Calculated properties

DFT (PBEsol) run on W2Ru5Al (Amm2, #38) finished: calculated band gap = 0.00 eV
MACE-MPA-0 (machine-learned potential) run on TiTaP (Pmmn, #59) (remark: doubtful: it relaxed to a cell whose proportions differ from the given one's by over 8%) finished: volume = 15.8 Å³ per atom
vdW-DF2 run on LiAuH2 (R-3m, #166), uniaxially strained by -2% along [11-20] (remark: without LO-TO splitting) finished: highest zone-center phonon frequency = 1905 cm⁻¹
HSE06 hybrid DFT run on LaIr2Zn2B (P4/mmm) finished: volume = 16.5 Å³ per atom
MACE-MPA-0 (machine-learned potential) run on Na2SnTeO6 (R3, #146) finished: volume = 13.6 Å³ per atom [experimental value: Na2SnTeO6 (P21/c): volume = 11.35 Å³/atom (diffraction)]
AM05 run on LaCu2GeSi (I4mm, #107) finished: density of states within about 0.2 eV of the Fermi level = 0.281 states/eV per atom
PET-OMAD-S (machine-learned potential) run on HgSnSe (Cmme, #67), at 1.5 gigapascals finished: volume = 24.8 Å³ per atom
DFT (PBEsol) run on Cs2Sr2PAs (P4mm, #99) finished: formation energy = -0.78 eV per atom
HSE06 hybrid DFT run on SrGa2S2Se2 (Cccm, #66) finished: calculated band gap = 3.25 eV
r2SCAN meta-GGA run on WMoNiAl (F-43m, #216), with the lattice vectors of TaMoNiAl finished: net magnetic moment = 0.25 μB per atom
PBEsol+SOC run on magnetite (iron(II,III) oxide), uniaxially strained by +3% along [001] finished: net magnetic moment = 1.85 μB per atom [experimental value: unstrained Fe3O4 (Fd-3m): saturation moment per atom = 0.586 μB (approximate)]
r2SCAN meta-GGA run on SrAu2 (Fd-3m, #227), with the lattice vectors of SrPd2 finished: electron-phonon coupling constant λ = 0.479, electrons' mean free path at 300 K = 5.543 nm